Calculated properties

Ti₂ZrSr₃O₉ [P4/mmm] / SevenNet-0 (machine-learned potential) / lowest zone-center optical phonon frequency (negative if imaginary) -220.5 cm⁻¹
BiSbSTe2 [R3m], +2.4% biaxial strain in the (0001) plane / HSE06@PBE / calculated bandgap 0.67 eV
Ni₂BaSb₂O₈ [R3] / PW91 (remark: doubtful: it includes the strain energy of another functional's geometry) / formation energy -1.27 eV/atom
Ge2ZrTiO6 [Pmm2] / r2SCAN (remark: doubtful: it includes the strain energy of another functional's geometry) / formation energy -2.38 eV/atom
Al₃NiCo [R3m] / EAM (force field) (remark: without LO-TO splitting) / maximum zone-center phonon frequency (no LO-TO splitting) 356 cm⁻¹
Al₂MoKF₆ [Fm3̄m], on the lattice of KMoTl2F6 / PBE / largest atomic spin magnetic moment 2.507 μ_B
α-Zn₃P₂ / PBEsol / V/N 17.9 A^3/atom; vs experiment: volume = 18.59 Å³/atom (diffraction)
V₂YCsO₆ [P4/mmm] / PET-OMat-S (machine-learned potential) / V/N 12.3 A^3/atom